monoclinic Bi1 In2 La1 Te4 in P2/m
functional: r²SCAN+rVV10
remark: without LO-TO splitting
highest zone-center phonon frequency: 138 cm-1

trigonal Cd1 Mg1 Se2 in P3m1
functional: r²SCAN+rVV10
remark: without LO-TO splitting
highest zone-center phonon frequency: 278 cm-1

SnSi2S6 in C2/c
functional: r²SCAN
remark: without LO-TO splitting
highest zone-center phonon frequency: 572 cm-1

InMo4S8 in F-43m
functional: r²SCAN
remark: without LO-TO splitting
highest zone-center phonon frequency: 457 cm-1

orthorhombic Ba1 O6 in Pbca
functional: r²SCAN
remark: has imaginary modes; without LO-TO splitting
highest zone-center phonon frequency: 1394 cm-1

monoclinic Cr2 Cu2 O7 in C2/c
functional: r²SCAN+U
remark: has imaginary modes; without LO-TO splitting
highest zone-center phonon frequency: 902 cm-1

YMnFeO5 in Pbam
functional: r²SCAN+U
remark: without LO-TO splitting
highest zone-center phonon frequency: 782 cm-1

orthorhombic Ge1 Si3 Ti2 in Pmmn
functional: r²SCAN
remark: without LO-TO splitting
highest zone-center phonon frequency: 408 cm-1

tetragonal Na4 S4 Sn1 in P-421c
functional: r²SCAN
remark: without LO-TO splitting
highest zone-center phonon frequency: 347 cm-1

cubic Au1 Ba1 Sb1 Sr1 in F-43m
functional: r²SCAN+rVV10
remark: without LO-TO splitting
highest zone-center phonon frequency: 109 cm-1

YScGeO5 in C2/c
functional: r²SCAN
remark: has imaginary modes; without LO-TO splitting
highest zone-center phonon frequency: 810 cm-1

PbFe2(AsO4)2(OH)2 in C2/m
functional: r²SCAN+U
remark: without LO-TO splitting
highest zone-center phonon frequency: 3451 cm-1

monoclinic Cr2 Hf1 O9 Sr3 in C2
functional: r²SCAN+U
remark: without LO-TO splitting
highest zone-center phonon frequency: 850 cm-1

hexagonal Na1 Nb1 S1 Se1 in P63mc
functional: r²SCAN
remark: without LO-TO splitting
highest zone-center phonon frequency: 390 cm-1

Ca4GdO(BO3)3 in Cm
functional: r²SCAN
remark: without LO-TO splitting
highest zone-center phonon frequency: 1352 cm-1

Li5NBr2 in Immm
functional: r²SCAN
remark: without LO-TO splitting
highest zone-center phonon frequency: 655 cm-1

monoclinic Cu1 O4 S1 in C2/c
functional: r²SCAN
remark: without LO-TO splitting
highest zone-center phonon frequency: 1166 cm-1
experiment: Cu1 O4 S1 (Pnma): highest zone-centre phonon 1195 cm⁻¹ (powder, Raman)

orthorhombic Ge1 In2 S4 in Pnma
functional: r²SCAN
remark: without LO-TO splitting
highest zone-center phonon frequency: 342 cm-1

PdF2-type CoF2
functional: r²SCAN+U
remark: without LO-TO splitting
highest zone-center phonon frequency: 450 cm-1

orthorhombic Al1 Cu1 S4 Sn1 in Imma
functional: r²SCAN
remark: without LO-TO splitting
highest zone-center phonon frequency: 391 cm-1

AgHgSI in Pmma
functional: r²SCAN+rVV10
remark: without LO-TO splitting
highest zone-center phonon frequency: 334 cm-1

orthorhombic Rh1 Sc1 Si2 in Pnma
functional: r²SCAN
remark: without LO-TO splitting
highest zone-center phonon frequency: 419 cm-1

Nb2RuB2 in P4/mnc
functional: r²SCAN
remark: without LO-TO splitting
highest zone-center phonon frequency: 620 cm-1

triclinic C6H12N6O10Zn in P-1
functional: r²SCAN+rVV10
remark: without LO-TO splitting
highest zone-center phonon frequency: 3641 cm-1

monoclinic B1 Ba1 Bi1 O4 in P21/m
functional: r²SCAN
remark: without LO-TO splitting
highest zone-center phonon frequency: 925 cm-1

sulvanite-type Cu3TaS4 in P-43m
functional: r²SCAN
remark: without LO-TO splitting
highest zone-center phonon frequency: 420 cm-1
experiment: Cu3TaS4 (P-43m): highest zone-centre phonon 413 cm⁻¹ (nanostructure, Raman)

Sn2SeS3 in P-1
functional: r²SCAN+rVV10
remark: without LO-TO splitting
highest zone-center phonon frequency: 330 cm-1

monoclinic Ba1 Mn2 O7 Si2 in C2/c
functional: r²SCAN+U
remark: without LO-TO splitting
highest zone-center phonon frequency: 1011 cm-1

tetragonal Ga2 S4 Sr1 in I422
functional: r²SCAN
remark: without LO-TO splitting
highest zone-center phonon frequency: 402 cm-1

orthorhombic La2 N4 P1 in Pnma
functional: r²SCAN
remark: has imaginary modes; without LO-TO splitting
highest zone-center phonon frequency: 935 cm-1

Fe3GaGe2 in P6/mmm
functional: r²SCAN
remark: without LO-TO splitting
highest zone-center phonon frequency: 315 cm-1

monoclinic Ca1 Cr1 La1 O6 Ti1 in Pc
functional: r²SCAN+U
remark: without LO-TO splitting
highest zone-center phonon frequency: 766 cm-1